Simulation summary

Zn₄MgS₅ (R3̄m, No. 166) by r2SCAN -> formation energy -0.88 eV per atom
Ga₂InP₂As (I4̄m2, No. 119), under 1.5 GPa pressure by LDA -> volume 21.9 Å³ per atom
ZnCaGeSe₄ (I4̄, No. 82) by LDA -> electron effective mass 0.28 electron masses
kesterite ZnAg₂SiS₄, uniaxial strain ∥ [110]: +1.6% by PET-OMat-S (machine-learned potential) -> energy relative to the unstrained cell 1.000 meV/atom, uniaxial stress, positive in tension 0.955 GPa
Pb₃ZrSr₄O₁₂ (P1̄, No. 2), (010) plane strained biaxially by -1.6% by r2SCAN+SOC -> energy relative to the unstrained cell 5.463 meV/atom, mean in-plane stress, positive in tension -3.852 GPa
NiAuTe (F-43m), on the lattice of NiCuTe by MACE-MPA-0 (machine-learned potential) (remark: without LO-TO splitting) -> highest zone-center phonon 229 cm⁻¹
Ir₂AsPO₈ (Imm2, No. 44) by WC -> density of states within about 0.4 eV of the Fermi level 0.258 states/eV per atom, largest spin moment on one atom 0.000 μB
InIrHfMg (F4̄3m, No. 216) by WC -> electron effective mass 1.04 electron masses
Ni₂HfSi₂ (I4/mmm, No. 139), under 10 GPa pressure by r2SCAN -> change in volume -4.663 %
rock-salt NaBr, under 3 GPa pressure by PBEsol -> volume 23.4 Å³ per atom; vs expt.: NaBr (Fm-3m) at ambient pressure: volume 26.64 Å³/atom (diffraction)
AlPd₂ (C2/m, No. 12) by r2SCAN -> mean distance from the Pd site to its 12 nearest neighbours 2.808 Å
GaMoTa (I4mm, No. 107) by r2SCAN -> phonon-limited resistivity at 300 K 45.7 μΩ cm